Calculated properties

[DFT (PBEsol)] NbCrB3 [Amm2], 1 + 1 superlattice: calculated VBM–CBM gap = 0.0 eV
[HSE06 hybrid DFT] Cu4SnGeS6 [P1], 2 + 2 superlattice: calculated VBM–CBM gap = 0.9 eV
[HSE06 hybrid DFT] Cu4TiGeSe3S3 [Cm], 2 + 2 superlattice: calculated VBM–CBM gap = 0.8 eV
[DFT (PBEsol)] ZnCd5SeSTe4 [P3m1], 2 + 2 superlattice: calculated VBM–CBM gap = 0.2 eV
[DD-RSH-CAM] sodium metagermanate [Cmc21]: calculated VBM–CBM gap = 7.4 eV
[SCAN] Mg2SnGeO6 [C2/m], 1 + 1 superlattice: calculated VBM–CBM gap = 3.0 eV
[DFT-LDA] stannous sulfide [P21/m]: calculated VBM–CBM gap = 0.2 eV [measured: SnS (Pnma): band gap 1.08 eV (300 K, optical absorption)]
[r2SCAN+rVV10] Pb3SnS2Te2 [Cm]: calculated VBM–CBM gap = 0.8 eV
[HSEsol] Sn3Pb3SeSTe4 [P1], 2 + 2 superlattice: calculated VBM–CBM gap = 0.3 eV
[PBEsol+DMFT] IrRhCo8 [P2/m], 1 + 1 superlattice: calculated VBM–CBM gap = 0.0 eV
[HSE06+D3] CuAgC4N6 [C2/m], 1 + 1 superlattice: calculated VBM–CBM gap = 4.1 eV
[HSE06 hybrid DFT] Zr3AlC [Pm-3m]: calculated VBM–CBM gap = 0.0 eV
[HSE06 hybrid DFT] Cs3RbSn4Bi2Sb2 [Cm], 1 + 1 superlattice: calculated VBM–CBM gap = 0.3 eV
[DFT (PBEsol)] zinc carbodiimide [R-3m]: calculated VBM–CBM gap = 2.0 eV [measured: ZnCN2 (I-42d): band gap 4.32 eV (indirect gap)]
[HSE06 hybrid DFT] Cd2SiGeN4 [P2221], 2 + 2 superlattice: calculated VBM–CBM gap = 2.6 eV
[TM] ScTiRuCo [P4mm]: calculated VBM–CBM gap = 0.0 eV
[HSE06 hybrid DFT] ThSnS3 [P21/m]: calculated VBM–CBM gap = 1.6 eV
[HSE06 hybrid DFT] Cu2ScAlO4 [R-3m], 1 + 1 superlattice: calculated VBM–CBM gap = 3.4 eV
[HSE06 hybrid DFT] chalcopyrite zinc tin diarsenide [I-42d]: calculated VBM–CBM gap = 0.7 eV [measured: band gap 0.7 eV]
[vdW-DF-cx] NbRuO4 [Pmn21], 2 + 2 superlattice: calculated VBM–CBM gap = 0.0 eV
[HSE06 hybrid DFT] LaYC4 [P4/mmm], 1 + 1 superlattice: calculated VBM–CBM gap = 0.0 eV
[HSE06 hybrid DFT] CoAuCuIn [P42/mmc] (remark: not the ground state; doubtful): calculated VBM–CBM gap = 0.0 eV
[HSE06 hybrid DFT] AgPN2 [I-42d]: calculated VBM–CBM gap = 3.4 eV
[DFT (PBEsol)] In2AsP [P4/mmm], 1 + 1 superlattice: calculated VBM–CBM gap = 0.0 eV
[HSE06 hybrid DFT] CsAg2I2Br [Cmcm]: calculated VBM–CBM gap = 3.4 eV
[r2SCAN meta-GGA] SrCuGaN [P4/nmm]: calculated VBM–CBM gap = 0.0 eV
[r2SCAN meta-GGA] NbAsP [P2/c], 2 + 2 superlattice: calculated VBM–CBM gap = 0.0 eV
[r2SCAN+D3(BJ)] gallium monoselenide, 2D slab, two layers, turned 180°, Se over Se: calculated VBM–CBM gap = 2.1 eV
[HSE06 hybrid DFT] BeCu2SiS4 [Amm2]: calculated VBM–CBM gap = 1.2 eV
[HSE06 hybrid DFT] Pd6CuAuIn2 [C2], 1 + 1 superlattice: calculated VBM–CBM gap = 0.0 eV
[DFT-LDA] TiVB2 [P21/m], 4 + 4 superlattice: calculated VBM–CBM gap = 0.0 eV
[DFT (PBEsol)] ZrScAl [P3m1], 4 + 4 superlattice: calculated VBM–CBM gap = 0.0 eV